First-principles data

When tetragonal magnesium aluminum telluride MgAl2Te4 (space group I-4) is calculated with DFT-HSE06, the theoretical direct band gap is 2.98 eV.

Experiment gives Al2O3 (R-3c) a band gap of 8.8 eV. When θ-Al2O3 (space group C2/m) is calculated with DFT-HSE06, the theoretical direct band gap is 6.88 eV.

When tetragonal Cu3Pt2GaIr6S16 (space group I-42m) is calculated with DFT-HSE06, the theoretical direct band gap is 1.34 eV, the theoretical band-gap energy (incl. SOC) is 1.38 eV, the theoretical density is 7.84 g/cm³ and the ΔE vs. competing phases is 0 meV per atom.

When K2SnTe3 (space group C2/m) is calculated with DFT-r2SCAN, the theoretical direct band gap is 1.00 eV.

We ran DFT-HSE06 on monoclinic calcium cadmium chloride CaCd2Cl6 (space group C2/m) and found that its theoretical direct band gap is 5.38 eV and its theoretical band-gap energy (incl. SOC) is 5.23 eV.

When Mg5SiP2 (space group C2) is calculated with r2SCAN+rVV10, the theoretical direct band gap is 1.04 eV.

We ran r2SCAN+U on t-LiFeO2 (space group Pna21) and found that its theoretical direct band gap is 3.63 eV.

We ran r2SCAN+U+rVV10 on triclinic Mo4SeF16 (space group P-1) and found that its theoretical direct band gap is 3.96 eV.